1. hexagonal HfTi2S3 (space group P-62c): mBEEF atomic volume 15.5 Å3/atom
2. pilsenite (Bi4Te3): PET-OMAD-S (machine-learned potential) atomic volume 33.6 Å3/atom; vs expt.: volume = 34.22 Å³/atom (diffraction)
3. BaFBr (space group P-6m2): r2SCAN-L atomic volume 26.5 Å3/atom; vs expt.: BaFBr (P4/nmm): volume = 25.20 Å³/atom (diffraction)
4. Li2MgZnAs2 (space group P-4m2): HSE06 atomic volume 18.5 Å3/atom
5. HgIn4As4Se (space group R3m): PET-MAD-S 1.6 (machine-learned potential) atomic volume 28.6 Å3/atom
6. tetragonal Zr2AgCu (space group P4mm): r2SCAN+SOC atomic volume 18.7 Å3/atom
7. tetragonal Nb2SiP (space group P4mm): PET-OMat-S (machine-learned potential) atomic volume 15.9 Å3/atom
8. rhombohedral K2ZnGeCl6 (space group R3), +3% (10-10) biaxial strain: r²SCAN atomic volume 32.6 Å3/atom
9. orthorhombic Sc2HfSe4 (space group Cmmm): PET-OMat-S (machine-learned potential) atomic volume 22.6 Å3/atom
10. Zr3C2As (space group P63/mmc): vdW-DF3-opt1 atomic volume 15.0 Å3/atom
11. orthorhombic Co4HfNbSi4 (space group Cmmm), uniaxially strained by +0.8% along [100]: HSE12s atomic volume 12.6 Å3/atom
12. rhombohedral Cd2Zn3S3Te2 (space group R3m): PBEsol atomic volume 24.7 Å3/atom